According to DFT-r2SCAN, the (110) zinc blende GaSb surface has an adsorption energy of whole NH3 in r2SCAN of -1.06 eV.
At the DFT-r2SCAN level, Cr3MnGa2 (space group P4mm) shows a largest atomic moment of 3.47 μB, a magnetisation of 0.07 T and a size of the spin polarisation at Fermi level of 12 %.
At the r²SCAN+rVV10 level, the (010) AgBr₃Pb surface (space group Cmcm, No. 63) shows an ionization energy of 6.6 eV.
According to DFT-r2SCAN, GaNV₃ (space group Cmcm, No. 63) has a surface energy of the lowest termination of the easiest face at the N-rich limit of 1.77 J/m² and a work function of the lowest termination of the easiest face at the N-rich limit of 4.35 eV.
According to DFT-r2SCAN, the (010) C₂GaV₅ surface (space group Immm, No. 71) has a surface energy of 2.8 J/m².
According to DFT-r2SCAN, the (123) Ca₃Ga₉Ni₂ surface (space group Immm, No. 71) (non-spin-polarized) has a surface energy of 1.0 J/m².
At the DFT-HSE06 level, AgZn2InTe4 (space group I-4) (carriers: holes) shows a hole mass in HSE06, in the lightest direction of 0.45 mₑ, a hole mass in HSE06, in the heaviest direction of 0.47 mₑ, an assured density-of-states mass of the holes in HSE06 of 0.71 mₑ, a complexity factor of the holes in HSE06 of 1.9, an assured complexity factor of the holes in HSE06 of 1.9 and a least vertical distance from the holes' band to the next, near its edge, in HSE06 of 0.00 eV.
At the DFT-HSE06 level, Nb16V15SbO80 (space group Cm) shows a calculated band gap of 3.3 eV.
At the r²SCAN+U level, beta-O₇V₂Zn₂ shows a magnetic moment of 0.0 μB per atom.
At the DFT-HSE06 level, scheelite-type NaNdO₈W₂ (space group I4̄, No. 82) (remark: 4f levels left out) shows a calculated band gap of 5.6 eV.
At the RPBE level, the (101̄0) C₃GaV₄ surface (space group P6₃/mmc, No. 194) (slab: large) shows an adsorption energy of H by RPBE of -0.25 eV.
At the DFT-r2SCAN level, AgCsO (space group I4/mmm, No. 139) shows a formation energy of -0.9 eV per atom.
According to DFT-r2SCAN, TcGaSi (space group I4/mmm) has a magnetic moment of 0.0 μB per atom.
At the the Hubbard-I limit (on PBEsol, with multiplets scaled to measurement) level, Eu₃InO (space group Pm3̄m, No. 221) shows a f ion's valence in the Hubbard-I limit of 2.
At the DFT-r2SCAN level, MnNi₂ (space group Cmmm, No. 65) shows a shear modulus of 86 GPa and a Young's modulus of 222 GPa.
At the DFT-r2SCAN level, AgIn2AsSe2 (space group Cc) shows a volume of 28 Å³ per atom.
According to r²SCAN, from the Fermi surface, Al₄FeMn (space group P4/mmm, No. 123) has a mean plasma frequency of 2.56 eV.
According to r²SCAN+rVV10, MgCuAs (space group Pnma) has a formation energy of -0.4 eV per atom.
At the DFT-PBEsol level, GaHf₄Ni (space group P4/mcc, No. 124) shows a formation energy of -0.4 eV per atom.
At the DFT-r2SCAN level, N₃₂Si₁₅V (space group R3̄, No. 148) (remark: the magnetic order is undecided) shows a magnetic moment of 0.0 μB per atom.
According to r²SCAN+rVV10, against HSE06's band edges, a Mn substitutional on Ge in Ag₂GeTe₄Zn (space group I4̄, No. 82) has a defect's acceptor level, above the valence-band top of 0.09 eV, a defect's deepest level, from the nearer band edge of 0.23 eV, a peak of the defect's emission of 0.62 eV and a defect's classical barrier to capture of 1.97 eV.
At the r²SCAN+rVV10 level, HgIn₂Se₄ (space group I4̄, No. 82) shows a density of 6.19 g/cm³, an energy above competing phases of -22 meV/atom and a cohesive energy of 2.97 eV/atom. As measured, HgIn2Se4 (I-4) has a density of 6.3 g/cm³ (defect chalcopyrite).
According to DFT-HSE06, perovskite NO₂SrTa (space group I4/mcm, No. 140) has a magnetic moment of 0.0 μB per atom.
According to DFT-r2SCAN, Nb₅Re (space group Cmmm, No. 65) has a density of 10.40 g/cm³, an energy above competing phases of 22 meV/atom, a cohesive energy of 6.76 eV/atom and a states at Fermi level of 0.87 per eV per atom.
According to r²SCAN+U, AgCrF₄ (space group P2₁/c, No. 14) (remark: the magnetic order is undecided) has a magnetic moment of 0.5 μB per atom.
According to the Hubbard-I limit (on PBEsol, with multiplets scaled to measurement), TbCl2F (space group C2/c) has a f ion's valence in the Hubbard-I limit of 3 and an energy to bring an electron from the filled bands into the f shell, in the Hubbard-I limit of 6.1 eV.
According to DFT-r2SCAN, Al₁₃Cr₄Si₄ (space group F4̄3m, No. 216) has a bulk modulus of 121 GPa.
According to DFT-r2SCAN, interstitial H in Sr3Mg4Si4 (space group Immm) has a binding energy of one added H atom of 0.03 eV, a volume that one added H atom takes up of 5.0 Å³ and a change of the cell's net moment with one H atom added of 0.00 μB.
At the DFT-HSE06 level, NaNb3O6 (space group Immm) shows a magnetic moment of 0.0 μB per atom.
According to the study of a molecule's splitting in DFT (r²SCAN, on a path from the gas that only a learned potential relaxed), the (110) surface of Zr2N (space group P42/mnm) (remark: on (110)) has a barrier to splitting gaseous H2 in r2SCAN of 0 eV.
At the DFT-r2SCAN level, the (101) As₄CdSn₂Zn surface (space group I4̄, No. 82) shows a surface energy of 0.6 J/m².
At the DFT-r2SCAN level, the (111) C₃N₂Zr₈ surface (space group C2/m, No. 12) shows a surface energy of 2.1 J/m².